PBEsol run on ZnCdMg6O8 (P4/mmm), uniaxial strain ε = -1% along [001] finished: electron effective mass = 0.27 mₑ
PBEsol run on Ga2AsP (Cm), uniaxial strain ε = +1% along [001] finished: electron effective mass = 0.09 mₑ
RPBE run on zinc-blende InP (F-43m), +1.5% uniaxial strain along [110], other dimensions held finished: electron effective mass = 0.05 mₑ [observed: unstrained InP (F-43m): electron mass 0.077 m_e (at Γ)]
PBE run on BaSrHf2O6 (Pmm2) finished: electron effective mass = 0.49 mₑ
BLYP run on AlYSi2O7 (C2/m) finished: electron effective mass = 0.54 mₑ
PBE run on MnLiO2 (P2/c), at a pressure of 4 GPa finished: electron effective mass = 1.66 mₑ
PBEsol run on rocksalt ZnO finished: electron effective mass = 0.18 mₑ [observed: ZnO (P63mc): electron mass 0.24 mₑ]
PBEsol run on NaFeHf2O6 (Amm2) (remark: not the ground state; doubtful) finished: electron effective mass = 3.93 mₑ
r2SCAN+D3(BJ) run on LiOH (P4/nmm), -1% (001) biaxial strain finished: electron effective mass = 0.69 mₑ
PBEsol run on Sc2AlGaSb4 (P3m1) (remark: doubtful) finished: electron effective mass = 1.08 mₑ
PBEsol run on Sn2GeSiO8 (P3) finished: electron effective mass = 0.50 mₑ
PBE run on TiSi2O6 (C2), -1.5% (001) biaxial strain (remark: doubtful) finished: electron effective mass = 5.83 mₑ
r2SCAN run on Al3PAs2 (Imm2) (remark: doubtful) finished: electron effective mass = 0.32 mₑ
LDA run on Sn2SrPbO6 (P4/mmm) finished: electron effective mass = 0.25 mₑ
r2SCAN run on Ta2O5 (Cmmm), -0.5% (100) biaxial strain (remark: doubtful) finished: electron effective mass = 0.42 mₑ
PBE+D3(BJ) run on Ga3InSe4 (P3m1) finished: electron effective mass = 0.09 mₑ
GFN1-xTB (tight binding) run on rutile TiO2 (P42/mnm), -1.5% biaxial strain in the (001) plane finished: electron effective mass = 1.10 mₑ [observed: unstrained TiO2 (anatase, I41/amd): electron mass 1 m_e (approximate)]
r2SCAN+rVV10 run on SnGe5Se2Te4 (Cm) (remark: doubtful) finished: electron effective mass = 0.23 mₑ
GLLB-SC run on SnSSe (Cc), +1.6% strain along [010], no Poisson relaxation finished: electron effective mass = 0.37 mₑ
optB88-vdW run on Ga2CdS4 (Fd-3m) finished: electron effective mass = 0.09 mₑ [observed: Ga2CdS4 (I-4): electron mass 0.21 m_e (single crystal, along c, 10 K, analysis of measured exciton spectra)]
LDA run on Zr2PbBaO6 (P4/mmm), uniaxial strain ε = -3% along [110] finished: electron effective mass = 0.46 mₑ
AM05 run on MoLaCsO5 (P4/nmm) (remark: doubtful) finished: electron effective mass = 8.96 mₑ
PBEsol run on ScGaN2 (P3m1), at 5 GPa finished: electron effective mass = 0.22 mₑ
LDA run on GaPO4 (C2221) finished: electron effective mass = 0.55 mₑ
LDA run on AlY2InN4 (P3m1), -1% (0001) biaxial strain finished: electron effective mass = 0.19 mₑ
PBEsol run on LiGaS2 (Pca21) finished: electron effective mass = 0.35 mₑ
PBE run on GaInScN3 (C2/m) finished: electron effective mass = 0.21 mₑ
PBEsol run on SnGeSi2O8 (Imm2), uniaxial strain ε = +1.5% along [010] finished: electron effective mass = 0.30 mₑ
GLLB-SC run on Cu2CsCl3 (Cmcm) finished: electron effective mass = 0.49 mₑ
PBE run on AlZnScO4 (R3m), +1.5% (0001) biaxial strain finished: electron effective mass = 0.41 mₑ
WC run on Bi2PbSe4, nanosheet, +1% in-plane uniaxial strain perpendicular to the shortest lattice vector finished: electron effective mass = 0.11 mₑ
r2SCAN run on galena (PbS) finished: electron effective mass = 0.17 mₑ [observed: electron mass 0.16 m_e (halite, density-of-states)]